Hf2Nb2Mo2C5 in Cm | PET-MAD-S 1.6 (machine-learned potential) | V/N 12.3 A^3/atom
CsCl-type MgLu | DFT-r2SCAN | V/N 25.7 A^3/atom; vs lab value: volume = 25.33 Å³/atom (diffraction)
SmGd in P63/mmc | MACE-MPA-0 (machine-learned potential) (remark: without LO-TO splitting) | top zone-centre optical mode 76 1/cm
monoclinic Hg11Ga4P4Cl16 in C2/m, no. 12, under uniaxial strain of -2% in the [001] direction | DFT (LDA) | unit-cell edge length a 12.83 angstrom | cell parameter along the b axis 7.026 angstrom | unit cell dimension c 21.32 angstrom | crystallographic density D_x 5.498 g/cc | average distance from each atom to its closest neighbor 2.257 angstrom | minimum first-shell distance around Ga 2.131 angstrom; vs lab value: Hg11Ga4P4Cl16 (C2/m): a = 12.762, b = 7.353, c = 22.04 Å (293 K, X-ray diffraction, on the paper's own axes)
trigonal HfZrMoN3 in P3m1, no. 156 | DFT-PBEsol | ΔH_f -1.41 eV atom⁻¹
orthorhombic TiWCu2 in Pmm2, no. 25 | DFT-r2SCAN | mean density of states in a window of roughly ±0.2 eV centred on E_F 0.751 states/eV per atom | mean magnitude of the group velocity on the Fermi surface 3.977 10⁵ m/s
tetragonal bismuthyl bromide | PBE+D3(BJ) | hole eff. mass (directional harmonic avg.) 1.019 m₀
cubic ordered Sc0.75Al0.25N in P-43m, no. 215, under uniaxial strain of +1.5% in the [110] direction | DFT-PBEsol | V/N 13.3 A^3/atom